Computed values

PBE gives Al1 Cu2 Ga1 Te4 (space group I-4) (under biaxial strain of +1% in the (001) plane) a volume per atom of 29.2 Å³/atom.
PBE+D3(BJ) gives LaIBr (space group P-3m1) (P-3m1 order with 25% unlike pairs) a volume per atom of 35.9 Å³/atom.
LDA+U gives Au2 Y1 (space group P6/mmm) (under 3 GPa) a volume per atom of 19.6 Å³/atom.
PBEsol gives Co1 Fe2 Pd1 (space group Pmmm) (under biaxial strain of -0.5% in the (010) plane) a volume per atom of 12.1 Å³/atom.
SevenNet-0 (machine-learned potential) predicts that Cs1 Cu1 N2 V1 (space group P-4m2) has a volume per atom of 17.0 Å³/atom.
PBE gives As4 B1 In5 P2 (space group P1) a volume per atom of 26.6 Å³/atom.
MACE-MPA-0 (machine-learned potential) gives Ba2 O6 Sn1 Ti1 (space group Fm-3m) a volume per atom of 13.8 Å³/atom.
When CdTe (F-43m) is measured, the volume is 34.01 Å³/atom (diffraction). LDA predicts that zinc-blende CdTe (space group F-43m) has a volume per atom of 32.8 Å³/atom.
MACE-MPA-0 (machine-learned potential) gives CaAu2ZrSe4 (space group I-4m2) a volume per atom of 24.8 Å³/atom.
In the lab, PtS (P42/mmc) shows a volume of 18.36 Å³/atom (diffraction). GFN1-xTB (tight binding) predicts that cooperite (platinous sulfide) (remark: doubtful: it relaxed to a cell whose proportions differ from the given one's by over 8%) has a volume per atom of 18.6 Å³/atom.
In the lab, unstrained BN (F-43m) shows a volume of 5.91 Å³/atom (diffraction). PET-MAD-S 1.6+D3(BJ) (machine-learned potential) gives wurtzite boron nitride (+1% uniaxial deformation along [0001]) a volume per atom of 5.9 Å³/atom.
PBE gives Al1 As2 Ga3 P2 (space group Cm) (+0.75% uniaxial deformation along [001]) a volume per atom of 22.3 Å³/atom.
PET-OMat-S (machine-learned potential) gives CuAuO2 (space group R-3m) a volume per atom of 12.2 Å³/atom.
MACE-MPA-0+D3(BJ) (machine-learned potential) predicts that Hf1 Pt1 S4 (space group P2/m) (-1.5% uniaxial deformation along [001]) has a volume per atom of 19.8 Å³/atom.
PBE predicts that Al1 Li2 (space group Cmcm) has a volume per atom of 16.4 Å³/atom.
PBEsol predicts that RhCuAl4 (space group Cmmm) (at 5 GPa) has a volume per atom of 15.6 Å³/atom.